[DFT-PBEsol] Pd5Ni4 (Immm), spins alternating (100) planes: density of states within about 0.4 eV of the Fermi energy = 1.816 states/eV per atom, maximum site-projected spin moment = 0.615 μ_B, total energy relative to the FM-initialised calculation = 59.92 meV per Ni atom
[HISS] ZrMn6Ge6 (P6/mmm), 120° spin configuration: density of states within about 0.4 eV of the Fermi energy = 0.303 states/eV per atom, maximum site-projected spin moment = 3.458 μ_B; vs lab value: ZrMn6Ge6 (P6/mmm): ordered moment 2.15 μB (for Mn, 2 K, neutron powder diffraction)
[DFT-PBEsol] ScCo2C (P6222), ε = +2.4% along [1-100], all other strain components zero: density of states within about 0.4 eV of the Fermi energy = 0.894 states/eV per atom, elastic strain energy = 6.001 meV per atom, uniaxial stress (tension positive) = 7.321 GPa
[OFR2] Mn3NP (Cmcm), spins alternating (100) planes: density of states within about 0.4 eV of the Fermi energy = 0.505 states/eV per atom, maximum site-projected spin moment = 3.231 μ_B
[r²SCAN+rVV10] VMo2PtS8 (P2/m): density of states within about 0.4 eV of the Fermi energy = 0.429 states/eV per atom, DOS spin polarization near EF = 37.55 %, maximum site-projected spin moment = 1.338 μ_B
[PBEsol+SOC] MnZn6Ga6 (C2/m): density of states within about 0.4 eV of the Fermi energy = 0.430 states/eV per atom, maximum site-projected spin moment = 2.604 μ_B, highest atom-resolved orbital moment mL in absolute value = 0.019 μ_B
[DFT-PBEsol] MgAgCd2Te4 (Ama2): density of states within about 0.4 eV of the Fermi energy = 0.447 states/eV per atom, GH = 8.91 GPa, Hill-averaged Young's modulus = 24.95 GPa, Hill-averaged Poisson ratio = 0.400, longitudinal wave speed cL in a polycrystal = 3.119 km s⁻¹, shear sound speed (polycrystalline) = 1.276 km s⁻¹
[DFT-r2SCAN] Au7AgCuSn3 (Imm2), under uniaxial strain of -1.2% in the [010] direction: density of states within about 0.4 eV of the Fermi energy = 0.306 states/eV per atom, elastic strain energy = 0.336 meV per atom, uniaxial stress (tension positive) = -0.469 GPa
[DFT-r2SCAN] Fe4Se5 (Cmcm) (remark: not the ground state; doubtful: it relaxed to a cell whose proportions differ from the given one's by over 8%): density of states within about 0.4 eV of the Fermi energy = 0.743 states/eV per atom, DOS spin polarization near EF = -15.78 %, maximum site-projected spin moment = 3.483 μ_B
[DFT-HSE06] CoAg3Au3In5 (P3m1): density of states within about 0.4 eV of the Fermi energy = 0.372 states/eV per atom, DOS spin polarization near EF = -14.65 %, maximum site-projected spin moment = 2.691 μ_B
[r²SCAN+SOC] AuSbAs (P213), with the lattice vectors of AuBiAs: density of states within about 0.4 eV of the Fermi energy = 0.413 states/eV per atom
[PBEsol+SOC] SrCaFeGeO6 (P4/nmm): density of states within about 0.4 eV of the Fermi energy = 0.221 states/eV per atom, maximum site-projected spin moment = 2.859 μ_B, highest atom-resolved orbital moment mL in absolute value = 0.028 μ_B, energy relative to the ordered F-43m structure = -30.39 meV per atom
[MGGAC] Sn3VS2Se6 (P3m1): density of states within about 0.4 eV of the Fermi energy = 0.282 states/eV per atom, DOS spin polarization near EF = 75.89 %, maximum site-projected spin moment = 1.710 μ_B
[rev-vdW-DF2] Hf2ZrNbS8 (P3m1), P = 8 GPa: density of states within about 0.4 eV of the Fermi energy = 0.244 states/eV per atom
[DFT-r2SCAN] TaTiPtAl3 (P-3m1), P-3m1 chemical order, 25% hetero-pairs: density of states within about 0.4 eV of the Fermi energy = 0.626 states/eV per atom, energy relative to the ordered P63mc structure = -11.37 meV per atom
[DFT-PBEsol] Ir3Fe3Pd (Cmcm), P = 3 GPa: density of states within about 0.4 eV of the Fermi energy = 1.164 states/eV per atom, maximum site-projected spin moment = 2.493 μ_B